When Mg<sub>2</sub>C (dimagnesium carbide) (No. 225) (biaxial ε<sub>∥</sub> = +3%, (001) plane) is calculated with SevenNet-0+D3(BJ) (machine-learned potential), the energy relative to the unstrained structure is 22.07 meV/atom and the half-trace of the in-plane stress tensor (compression negative) is 8.715 GPa. When Al1 H1 P1 Rb1 (No. 186) (biaxial ε<sub>∥</sub> = -1.5%, (0001) plane) is calculated with B3LYP+SOC (remark: without LO-TO splitting), the highest Γ-point phonon frequency is 1681 cm^-1. When Rb2LaBiTeS3 (Pm) is calculated with PBEsol, the average ε<sub>∞</sub> is 6.590 and the polarization-averaged long-wavelength refractive index is 2.567. We ran HSE06 on La1 Zn4 (No. 139) and found that its formation energy per atom is -0.30 eV/atom. Experimentally, La1 Zn4 (Cmcm) has a formation enthalpy of -162 kJ/mol (powder, 298 K, solution calorimetry in liquid tin). We ran PBEsol on Ag1 Ca1 La1 Se3 (No. 11) and found that its polycrystalline transverse sound velocity is 2.203 km/s and its elastic-constant Debye temperature T<sub>D</sub> is 249.0 K. We ran vdW-DF-cx on MgGeP<sub>2</sub> (magnesium germanium phosphide) (No. 33) and found that its theoretical smallest valence-to-conduction band gap at the same k-point is 1.579 eV. Experiment gives MgGeP2 (sphalerite, F-43m) a band gap of 2.0 eV. We ran r²SCAN on Zn<sub>2</sub>SiO<sub>4</sub> (zinc silicate) (No. 121) and found that its electron effective mass m* is 0.37 m_0. We ran SevenNet-0 (machine-learned potential) on Co1 Ir3 Ti2 (No. 166) and found that its polycrystalline shear modulus in the Voigt-Reuss-Hill approximation is 64.20 GPa, its Young's modulus (Voigt–Reuss–Hill average) is 176.7 GPa, its C<sub>11</sub> is 321.6 GPa, its C<sub>12</sub> is 185.3 GPa, its C<sub>13</sub> is 186.0 GPa and its C<sub>33</sub> is 398.8 GPa.